{"compound": "Hg6S2Se3Te", "space_group": "P3m1", "method": "GGA-PBE", "mean atomic volume [Å³ per atom]": 31}
{"compound": "KHg", "space_group": "P-1", "method": "MACE-MPA-0 (machine-learned potential)", "mean atomic volume [Å³ per atom]": 40, "experiment": "volume = 36.73 Å³/atom (diffraction)"}